DFT results

L12 TaRh3 in Pm-3m | SevenNet-0 (machine-learned potential) | volume: 14.9 Å³/atom; vs measured: volume 14.38 Å³/atom (diffraction)
AlAg3 in Pmmn, no. 59 | EAM (force field) | volume: 17.1 Å³/atom
BiSnTl in P3m1, no. 156 | WC | DOS near EF (about ±0.4 eV): 0.499 states/eV per atom
AmLaI6 in P-3, no. 147, 2/2 superlattice | PBEsol (remark: doubtful) | calculated band gap: 0.00 eV
Ru3V in Pm-3m, no. 221 | MACE-MPA-0 (machine-learned potential) | E_f: -0.07 eV atom⁻¹
Ag2RhRuW4 in Pmma, no. 51, 2/2 superlattice | PBEsol | volume: 15.1 Å³/atom
Al2Ag2La in I4/mmm, no. 139 | MS-PBEl (remark: doubtful: it includes the strain energy of another functional's geometry) | E_f: -0.43 eV atom⁻¹
Cu2AuNiPt2Fe2 in P-4m2, no. 115, 1/1 superlattice | LDA | net magnetic moment μ: 0.93 μB per atom
L12 CrPt3 in Pm-3m | LDA | E_f: -0.19 eV atom⁻¹
GaPdNiSrSi in Pma2, no. 28, 2/2 superlattice | optB88-vdW | calculated band gap: 0.00 eV
purple plague (AuAl2) in Fm-3m | PBEsol | a-axis lattice constant: 6.001 Å | mass density: 7.711 g/cm³ | average nearest-neighbour interatomic distance: 2.599 Å | average distance between Al and its 4 nearest neighbours: 2.599 Å; vs measured: a = 6 Å (face-centred cubic), density 7.71 g/cm³ (fcc, X-ray density from lattice constant)
Ni2FeV in P4/mmm, no. 123 | rMS-RPBEl (remark: doubtful) | DOS near EF (about ±0.4 eV): 0.684 states/eV per atom | spin polarization P close to the Fermi level: -80.34 % | highest spin magnetic moment among all atomic sites: 1.986 Bohr magnetons
cubic perovskite yttrium orthoaluminate | HSE06 | strong-absorption edge at α = 10 × 10⁴ cm⁻¹: 6.308 eV | R at 589 nm: 10.59 % | n at 589 nm: 1.965 | Im(ñ) at 589 nm: 0.000 | n at 193 nm: 2.628 | Im(ñ) at 193 nm: 0.203; vs measured: YAlO3 (orthorhombic, Pnma): refractive index 1.938 (single crystal, at 589 nm, birefringent)
RuNiSrSiGe in Imm2, no. 44, 3/3 superlattice | r²SCAN | average distance between Si and its 4 nearest neighbours: 2.338 Å
chalcopyrite CuAlSe2 in I-42d | PBEsol | volume: 21.3 Å³/atom; vs measured: volume 21.54 Å³/atom (diffraction)
SrCaTi2O6 in P4/mmm, 1 + 1 superlattice | SOGGA | volume: 11.5 Å³/atom